Simulation summary

Compound; Symmetry; experimental value; Functional; Remark; Volume [Å³ per atom]
SnGe; #51; -; GGA-PBE; -; 30.0
cadmium hafnate; #8; -; revPBE; -; 13.2
PbSnSTe; #123; -; LDA; -; 28.1
Si7Ge; #215; -; GFN1-xTB (tight binding); -; 22.3
Li4CuAg3S4; #121; -; PET-OMAD-S (machine-learned potential); -; 16.4
AuPb2; I4/mcm; volume 25.13 Å³/atom (diffraction); EAM (force field); doubtful: it relaxed to a cell whose proportions differ from the given one's by over 8%; 26.3
AgGaSeTe; Cm; -; GGA-PBEsol; -; 22.1
Hf2SnGeO8; #71; -; LDA; -; 11.3
MgGa2SnN4; Pm; -; MACE-MPA-0 (machine-learned potential); -; 13.1
rock-salt zirconium nitride; #225; volume 11.99 Å³/atom (diffraction); PET-MAD-S 1.6 (machine-learned potential); -; 12.2
InGaAlN3; P3m1; -; GGA-PBE; -; 12.8
NaCl-type cesium chloride; -; volume 43.24 Å³/atom (diffraction); PET-MAD-S 1.6 (machine-learned potential); -; 42.7
double perovskite Cs2AgInBr6; Fm-3m; -; SevenNet-l3i5 (machine-learned potential); -; 35.4
AuAl; #11; -; GGA-PBE; -; 17.6
fluorite-type lanthanum dihydride; -; volume 15.00 Å³/atom (diffraction); MACE-MPA-0 (machine-learned potential); -; 14.8
indium bismuthide; #71; InBi (P4/nmm): volume 29.88 Å³/atom (diffraction); MACE-MPA-0 (machine-learned potential); -; 30.6
RuGe; #221; -; PET-OMAD-S (machine-learned potential); -; 13.5
Sc6Ga2AlInN10; #38; -; PET-OMat-S+D3(BJ) (machine-learned potential); -; 10.9
MgMnN2; #122; -; MACE-MPA-0 (machine-learned potential); -; 11.7
In6Al5GaP10As2; P1; -; GGA-PBE; -; 23.9
Bi2Te2Se; #160; -; PBE+D3(BJ); -; 31.6
Cs2AgInBr3Cl3; Fmm2; -; GGA-PBEsol; -; 30.2
YSc2Al2N5; #12; -; GGA-PBEsol; -; 10.8
monoclinic gallium oxide; -; volume 10.44 Å³/atom (273 K, diffraction); PET-OMat-S+D3(BJ) (machine-learned potential); -; 10.8